Calculated properties

- ordered NbS0.5Se1.5 in P-6m2, (0001)-plane biaxial strain: +0.5%: PBE+D3(BJ) (remark: doubtful) density of electronic states g(E) within roughly 0.4 eV on either side of the Fermi level 0.714 states/eV per atom
- fluorite TiO2 in Fm-3m: DFT (LDA) computed minimum direct energy gap 1.765 eV; vs experiment: TiO2 (anatase, I41/amd): smallest direct gap = 3.5 eV
- W4SeTe7 in P3m1: HSEsol computed bandgap energy 1.0 eV
- calcite lutetium orthoborate in R-3c, (0001)-plane biaxial strain: +1%: PBE+D3(BJ) volume per atom 11 Å^3/atom; vs experiment: unstrained LuBO3 (R-3c): volume = 11.31 Å³/atom (diffraction)
- ScPb2NbO6 in Pmm2, (010)-plane biaxial strain: -1%: DFT-PBEsol (remark: doubtful) CBM effective mass 0.78 m0
- Cd2SnZnO4 in Pm, +2.4% biaxial strain in the (001) plane, other dimensions held: MACE-MPA-0+D3(BJ) (machine-learned potential) E(ε) − E(0) 10.18 meV per atom, mean biaxial stress (tension positive) 4.233 GPa
- ScGe2SbTe5 in P3m1, +0.5% uniaxial strain along [11-20]: DFT (LDA) computed minimum direct energy gap 0.405 eV
- ordered Ta0.5Nb0.5As0.375P0.625 in Pm, +0.8% strain applied along the [100] axis: DFT-PBE volume per atom 17 Å^3/atom
- ordered Sc0.25Al0.75N in Pm-3m: rSCAN directionally averaged hole effective mass (harmonic mean) 0.431 m0
- PtCoB2 in P21/m, on the lattice of FeCoB2: DFT-PBEsol mean nearest-neighbour distance 1.934 Å, mean bond length between the Pt site and its 7 nearest neighbours 2.136 Å
- ordered Mg0.25Zn0.75O in P3m1, (11-20)-plane biaxial strain: -2.4%: DFT-PBEsol volume per atom 12 Å^3/atom
- CoNi in Pm-3m: PET-OMat-S (machine-learned potential) volume per atom 11 Å^3/atom
- Ba3HfTi2O9 in Cmmm, -2% strain applied along the [100] axis: MACE-MPA-0 (machine-learned potential) volume per atom 14 Å^3/atom
- MnFeAgGe in F-43m: DFT-PBEsol volume per atom 14 Å^3/atom
- dolomite CaMgC2O6: DFT-PBEsol wavenumber of the lowest-lying optical phonon at the Brillouin zone centre (negative if imaginary) 150.8 cm^-1, average ε∞ 2.808, mean long-wavelength refractive index 1.676, ne − no -0.190; vs experiment: refractive index = 1.6 (dolomite, average index), size of the birefringence = 0.179 (dolomite, at 589 nm)
- Na2FCl in P4/mmm: HSE06@PBE computed bandgap energy 7.0 eV
- PdNi3 in C2/m: DFT-PBE density of electronic states g(E) within roughly 0.2 eV on either side of the Fermi level 1.665 states/eV per atom, electron spin polarization in an energy window around EF -78.74 %, largest on-site spin moment 0.733 Bohr magnetons
- cubic sodium metatantalate: GW (G₀W₀@PBE) computed bandgap energy 3.5 eV; vs experiment: NaTaO3 (Pnma): optical gap = 4.0 eV (at room temperature, from the onset of optical absorption)
- ordered Ca0.5Sr0.5TiO3 in Amm2, (001)-plane biaxial strain: -3%: DFT-PBE computed minimum direct energy gap 2.625 eV
- ordered In0.25Ga0.75N in Pm, [010] axis strained by +2%, remaining dimensions unchanged: DFT-PBE (remark: doubtful) average ε∞ 8.147, mean long-wavelength refractive index 2.854
- Na2Ti2Sb2O in I4/mmm, (110)-plane biaxial strain: +3.6%: DFT-PBE net magnetic moment μ 0.0 μ_B/atom
- Ru5CuAl6 in Cmmm, -2.4% strain applied along the [001] axis: DFT-PBEsol volume per atom 13 Å^3/atom
- carbon, two-dimensional structure, in-plane εxx = εyy = +0.8%: SCAN E(ε) − E(0) 4.201 meV per atom, mean in-plane 2D stress (positive = tensile) 3.341 N/m
- CdSnSbBi in R3m: PBE+SOC density of electronic states g(E) within roughly 0.2 eV on either side of the Fermi level 0.146 states/eV per atom